Q: What does HSE06 hybrid DFT give for ZnSe (Fm-3m)?
A: The DOS within ~0.2 eV of E_F is 0.137 states/eV per atom.

Task: estimate the GGA-PBEsol result for VFeCoGa (No. 216) (uniaxial [001] strain of -1.6%).
Answer: orbital magnetic moment μ_L of the most magnetic species 0.009 μB, strain-induced change in total energy 0.731 meV atom⁻¹ and uniaxial stress (tension positive) -1.427 GPa

Q: What does r²SCAN+SOC give for CoAl5 (P-3m1)?
A: The net magnetic moment μ is 0.12 μB/atom.

Task: estimate the r²SCAN+D3(BJ) result for TeAsI (C2).
Answer: electron band mass 0.41 m_e

Task: estimate the r2SCAN meta-GGA result for Cd3HgS4 (R3m) (+3% biaxial strain in the (11-20) plane).
Answer: lowest photon energy hν with α ≥ 10 μm⁻¹ 2.529 eV, 589 nm reflectivity 20.23 %, index of refraction at 589 nm 2.591, Im(ñ) at 589 nm 0.312, index of refraction at 193 nm 2.170 and Im(ñ) at 193 nm 1.655

Task: estimate the HISS result for ZnGaSnSb3 (No. 44) (remark: doubtful).
Answer: calculated minimum direct band gap 0.568 eV

Q: What does GGA-PBEsol give for Ca2Co3Cd (No. 166)?
A: The mean atomic volume is 16.9 Å^3/atom.

Q: What does mBEEF give for HfRu2Cu (No. 123)?
A: The formation energy from the elements is -0.26 eV per atom.

Task: estimate the HSE03 result for H6VO3F3 (R3m).
Answer: maximum local spin moment 1.873 μB and median optical transition energy 15.30 eV

Task: estimate the r2SCAN meta-GGA result for dibismuth triselenide (Bi2Se3) (No. 166) (under an applied pressure of 2 GPa).
Answer: DOS within ~0.2 eV of E_F 0.174 states/eV per atom

Q: What does SevenNet-l3i5 (machine-learned potential) give for GdCu2 (No. 74) ((001) biaxial strain, ε = +1.5%)?
A: The strain-induced change in total energy is 1.890 meV atom⁻¹ and the avg. in-plane stress (+ = tension) is 1.102 GPa.

Q: What does PET-MAD-S 1.6 (machine-learned potential) give for eta-AuSn4 (Ccce) (+3% uniaxial strain along [010])?
A: The mean atomic volume is 25.9 Å^3/atom.
In experiments on unstrained AuSn4 (Aea2), the volume is 24.84 Å³/atom (diffraction).

Task: estimate the GGA-PBEsol result for VAg8 (I4/mmm).
Answer: mean atomic volume 16.6 Å^3/atom

Q: What does GGA-PBEsol give for CaRuSi3 (No. 65)?
A: The mean atomic volume is 17.8 Å^3/atom.

Q: What does HSE06 hybrid DFT give for BaAg2 (Imma) (on the lattice of BaZn2)?
A: The calculated band gap E_g is 0.00 eV.

Q: What does DFT-LDA give for Tl2CdGeO4 (No. 82) (remark: doubtful)?
A: The electron band mass is 0.75 m_e.

Q: What does r²SCAN+D3(BJ) give for TlGaSSe (P63mc) (+3.6% uniaxial strain along [11-20])?
A: The strain-induced change in total energy is 6.491 meV atom⁻¹ and the uniaxial stress (tension positive) is 2.169 GPa.

Task: estimate the WC result for ordered Zr0.5Ti0.5SnSe (No. 99).
Answer: DOS within ~0.2 eV of E_F 0.424 states/eV per atom

Task: estimate the r2SCAN meta-GGA result for Ta5Ti3 (No. 229) (remark: without LO-TO splitting).
Answer: highest-frequency Γ mode without LO–TO splitting 221 cm^-1

Q: What does MACE-MPA-0 (machine-learned potential) give for Ti2IrGe2 (No. 127)?
A: The lowest zone-centre optic mode frequency (negative when imaginary) is 48.01 cm^-1.

Task: estimate the PET-OMat-S (machine-learned potential) result for fluorite ceric oxide.
Answer: bulk modulus B 174 GPa
When it is measured, the bulk modulus is 195 GPa (cubic fluorite, single crystal, high-pressure single-crystal XRD).

Q: What does HSE06 hybrid DFT give for Au3Ag4Cu2Sn3 (No. 156)?
A: The DOS within ~0.4 eV of E_F is 0.254 states/eV per atom.

Q: What does HSE06 hybrid DFT give for FeRuGa (P21/m)?
A: The net magnetic moment μ is 1.23 μB/atom.

Q: What does evGW0@r²SCAN give for SrCu6F8 (R-3)?
A: The calculated band gap E_g is 1.91 eV.

Task: estimate the MACE-MPA-0 (machine-learned potential) result for YCoZn4 (No. 216).
Answer: lowest zone-centre optic mode frequency (negative when imaginary) 73.58 cm^-1

Q: What does r²SCAN-L give for Mn2B2Al MAB phase (Cmmm)?
A: The net magnetic moment μ is 0.16 μB/atom.

Q: What does HSE06 hybrid DFT give for CdAg3 (No. 221)?
A: The calculated band gap E_g is 0.00 eV.

Task: estimate the DFT-LDA result for WFe2Pt (No. 119).
Answer: net magnetic moment μ 0.59 μB/atom

Q: What does TPSS give for Nb8AlCr3Mo4 (No. 221) (in the unit cell of Nb8Ta3AlMo4)?
A: The DOS within ~0.4 eV of E_F is 1.024 states/eV per atom.

Q: What does r2SCAN meta-GGA give for TaPt6Ga (No. 123)?
A: The cell length a is 3.954 Å, the unit-cell parameter c is 7.866 Å, the D_calc is 19.19 g cm⁻³ and the mean nearest-neighbour (NN) spacing is 2.773 Å.

Task: estimate the MACE-MPA-0 (machine-learned potential) result for ordered SnPbS0.5Se1.5 (No. 156).
Answer: mean atomic volume 34.9 Å^3/atom

Task: estimate the r2SCAN meta-GGA result for V3NbAl2N2 (No. 156).
Answer: DOS within ~0.2 eV of E_F 0.557 states/eV per atom